DFT results

compound	symmetry	functional	volume [Å³ per atom]	experimental value
BiCuSe2	Pnma	r2SCAN+D4	24.7	-
rhombohedral BrLuO	R-3m	PBE	22.3	BrLuO (P4/nmm): volume = 19.73 Å³/atom (293 K, diffraction)
orthorhombic Cl7Pb2Y	Cmc2_1	r2SCAN+rVV10	25.6	-
triclinic MnNa2O4Tl3	P1	r²SCAN	18.7	-
orthorhombic PrZn	Cmcm	PBE	26.0	PrZn (Pm-3m): volume = 25.00 Å³/atom (diffraction)
orthorhombic Ga12PtRh4	Amm2	r²SCAN	16.8	-
tetragonal O4OsRb2	I4/mmm	r²SCAN	15.5	-
orthorhombic CrLiO4Si	Imma	r²SCAN	9.1	-